First-principles data

Calculations on an O-on-N substitution in monoclinic lithium nitride hydride (C2/c, no. 15) (1 out of 4) with PBE yield a calculated largest energy gap near the Fermi level of 1.856 eV and a calculated ε(lowest unoccupied) − ε(highest occupied) of 0.000 eV.

Calculations on hexagonal MoSnS$_4$ (P$\bar{6}$m2, no. 187) with r²SCAN+rVV10 yield a calculated largest energy gap near the Fermi level of 0.224 eV and a calculated ε(lowest unoccupied) − ε(highest occupied) of 0.224 eV.

With r2SCAN, we obtain for orthorhombic ordered Sc$_{0.25}$Al$_{0.75}$N (Pmm2, no. 25) a calculated largest energy gap near the Fermi level of 3.102 eV and a calculated ε(lowest unoccupied) − ε(highest occupied) of 3.102 eV.

With HSEsol, we obtain for a Ga-on-Si substitution in monoclinic MgHfSi$_2$O$_7$ (C2, no. 5) (1 out of 6) a calculated largest energy gap near the Fermi level of 5.764 eV, a calculated ε(lowest unoccupied) − ε(highest occupied) of 0.093 eV, a net magnetic moment of the simulation cell (spin only) of 1 Bohr magnetons and a maximum local spin moment of 0.291 Bohr magnetons.

With PBE, we obtain for trigonal lanthanum sesquioxide (P$\bar{3}$m1, no. 164) (at a (0001) biaxial strain of -1%) a calculated largest energy gap near the Fermi level of 3.907 eV and a calculated ε(lowest unoccupied) − ε(highest occupied) of 3.907 eV. When unstrained La2O3 (P-3m1) is measured, the band gap is 5.5 eV.

With revTPSS, we obtain for rhombohedral ordered Ga$_{0.5}$Al$_{1.5}$O$_3$ (R3, no. 146) a calculated largest energy gap near the Fermi level of 4.915 eV and a calculated ε(lowest unoccupied) − ε(highest occupied) of 4.915 eV. When Ga0.5Al1.5O3 (alloy, R-3c) is measured, the band gap is 7.88 eV (film, XPS energy-loss onset).

With PBEsol, we obtain for trigonal Ga$_6$AsN$_5$ (P31m, no. 157) a calculated largest energy gap near the Fermi level of 0.817 eV and a calculated ε(lowest unoccupied) − ε(highest occupied) of 0.817 eV.

Calculations on Cu substituting for Zr in HfSnZr2O6S2 (Fmm2) (1 in 4) with PBEsol yield a calculated largest energy gap near the Fermi level of 0.812 eV and a calculated ε(lowest unoccupied) − ε(highest occupied) of 0.239 eV.

Calculations on orthorhombic TiSi$_2$O$_6$ (C222, no. 21) with HSE06 yield a calculated largest energy gap near the Fermi level of 6.095 eV and a calculated ε(lowest unoccupied) − ε(highest occupied) of 6.095 eV.

With PBEsol0, we obtain for tetragonal ordered K$_{0.5}$Na$_{0.5}$LiSe (P4mm, no. 99) a calculated largest energy gap near the Fermi level of 3.674 eV and a calculated ε(lowest unoccupied) − ε(highest occupied) of 3.674 eV.

With PBE0, we obtain for a neutral Cl vacancy defect (site 3 of 3) in orthorhombic ordered K$_{0.2}$Na$_{0.8}$Cl (Immm, no. 71) (30-atom host supercell) a calculated largest energy gap near the Fermi level of 5.127 eV and a calculated ε(lowest unoccupied) − ε(highest occupied) of 0.000 eV.

Calculations on rhombohedral ordered Ga$_{0.2}$Al$_{0.8}$As (R3m, no. 160) with r2SCAN yield a calculated largest energy gap near the Fermi level of 1.721 eV and a calculated ε(lowest unoccupied) − ε(highest occupied) of 1.721 eV.

With r²SCAN+rVV10, we obtain for a Ga-on-Cd substitution in rhombohedral ordered Cd$_{0.25}$Zn$_{0.75}$S$_{0.75}$Se$_{0.25}$ (R3m, no. 160) (1 out of 4) a calculated largest energy gap near the Fermi level of 1.897 eV and a calculated ε(lowest unoccupied) − ε(highest occupied) of 0.000 eV.

Calculations on a Pb-on-Sc substitution in rhombohedral ScBiO$_3$ (R3c, no. 161) (1 out of 6) with HSE06 yield a calculated largest energy gap near the Fermi level of 1.592 eV, a calculated ε(lowest unoccupied) − ε(highest occupied) of 1.087 eV, a net magnetic moment of the simulation cell (spin only) of 1 Bohr magnetons and a maximum local spin moment of 0.259 Bohr magnetons.

With HSE06, we obtain for GeSi3O8 (Cmmm) a calculated largest energy gap near the Fermi level of 5.808 eV and a calculated ε(lowest unoccupied) − ε(highest occupied) of 5.808 eV.

With HSE06, we obtain for C substituting for Ge (site 1 of 2) in SnGeTe2 (R3m) (1 in 8) a calculated largest energy gap near the Fermi level of 0.344 eV and a calculated ε(lowest unoccupied) − ε(highest occupied) of 0.344 eV.